Calculated properties

crystal, symmetry, case, theory, remark, result, measured
trigonal Te, -, -, PBEsol, -, volume 32 Å³/atom, volume = 33.77 Å³/atom (diffraction)
Ba2FeTaO6, P4/mmm, -, PBE, not the ground state, magnetic moment 0.4 μB/atom, -
Sb, Pm-3m, at 6 GPa, WC, -, calculated band gap 0.0 eV, Sb (amorphous) at ambient pressure: band gap = 0.1 eV
δ-GaSe, P63mc, "(0001)-plane biaxial strain: +2.4%, cell clamped out of plane", PBE+D3(BJ), -, "energy relative to the unstrained cell 9.700 meV/atom; mean in-plane stress, positive in tension 2.504 GPa", -
Cd6S2SeTe3, Cm, "biaxial ε_∥ = -2%, (001) plane", PET-MAD-S 1.6 (machine-learned potential), -, "energy relative to the unstrained cell 4.313 meV/atom; mean in-plane stress, positive in tension -1.166 GPa", -
TiSnZrSe6, Cm, -, LDA, doubtful: it includes the strain energy of another functional's geometry, formation energy -0.9 eV/atom, -
ordered HfW0.5Mo1.5N3, P3m1, 1.5 GPa, r²SCAN, -, change in volume -0.465 %, -
SrAl2SnO6, I-42m, -, PBEsol, -, calculated smallest direct gap 0.893 eV, -
InGa5N6, Cm, -, HSE06@PBE, -, calculated band gap 2.4 eV, -
Ag3IBr2, P-3m1, -, PBE+D4, -, lowest optical phonon at the zone centre (negative if imaginary) 34.72 cm⁻¹, -
ordered InP0.8As0.2, R3m, "biaxial ε_∥ = -1.5%, (0001) plane", PBE+D3, -, volume 26 Å³/atom, -
HfTaC2, P4/mmm, -, PBE, -, density of states within about 0.2 eV of the Fermi level 0.272 states/eV per atom, -
GeBiSbTe4, -, "2D form, +1% equibiaxial in-plane strain", r2SCAN+rVV10, doubtful, ionization potential 4.9 eV, -
HfWNbN3, Imm2, -, PBEsol, -, volume 11 Å³/atom, -
Ba4HfO6, R-3c, [0001] axis strained uniaxially by +0.5%, PBEsol, -, "energy relative to the unstrained cell 0.216 meV/atom; uniaxial stress, positive in tension 0.866 GPa", -
TaNbO5, I4mm, -, SevenNet-0 (machine-learned potential), -, volume 19 Å³/atom, -
La2MnSnO6, C2/m, -, PBEsol, -, volume 13 Å³/atom, -
FeCo3S8, R-3, "biaxial ε_∥ = -1%, (0001) plane", PBE, -, volume 14 Å³/atom, -
TaNi3, Pmmn, [010] axis strained uniaxially by -3.6%, PBE, -, lattice constant a 4.280 Å; lattice constant b 4.931 Å; lattice constant c 4.610 Å; density 12.19 g/cm³; mean distance to the nearest neighbour 2.467 Å; shortest distance from Ni to its first shell of neighbours 2.465 Å, "TaNi3 (Pmmn): a = 4.24, b = 5.1, c = 4.52 Å (diffraction, on the paper's own axes)"
wurtzite BN, -, -, optB88-vdW, -, bulk modulus 375 GPa, "bulk modulus = 400 GPa (wurtzite, 300 K)"
alpha-GaPO4, P3121, -, LDA, -, calculated band gap 4.3 eV, band gap = 7.1 eV
LaAlO3, Imma, applied [100]–[010] shear of +3.38%, LDA (VWN), -, calculated band gap 3.9 eV, unstrained LaAlO3 (perovskite): band gap = 5.6 eV (d-state bandgap)
MgZnO2, R3m, +2.4% uniaxial strain along [11-20], PBE, without LO-TO splitting, highest zone-center phonon 524 cm-1, -
FeNi2, Cmmm, "biaxial ε_∥ = +0.75%, (100) plane", PBE, -, volume 11 Å³/atom, -
FeCoPt2, Cmmm, -, optB88-vdW, doubtful: it includes the strain energy of another functional's geometry, formation energy -0.1 eV/atom, -
Ti3WGe3Si5, P2, -, PBE, -, formation energy -0.4 eV/atom, -
SrSc2SnO6, R32, 4 GPa, PBE, -, lattice constant a 5.641 Å; lattice constant c 14.04 Å; density 5.050 g/cm³; mean distance to the nearest neighbour 2.042 Å; shortest distance from O to its first shell of neighbours 2.000 Å; longest distance from O to its first shell of neighbours 2.211 Å, -
Li2AuGa, F-43m, -, PBEsol, -, density 7.922 g/cm³; mean distance to the nearest neighbour 2.673 Å; lattice constant a 6.173 Å; mean distance from the Au site to its 8 nearest neighbours 2.673 Å, a = 6.188 Å
Ba4Zr3MnO12, P4/mmm, -, PBE+U, -, largest spin moment on one atom 3.610 μB, -
ZrGeSi2O8, C2/m, "biaxial ε_∥ = +2.4%, (001) plane", GW (G₀W₀@PBE), -, calculated smallest direct gap 4.782 eV, -
FeCoNi2, Pmma, "biaxial ε_∥ = +1.6%, (001) plane", PBE, -, calculated band gap 0.0 eV, -
Pt, Fm-3m, -, PBEsol, doubtful, bulk modulus 284 GPa, bulk modulus = 277 GPa (fcc)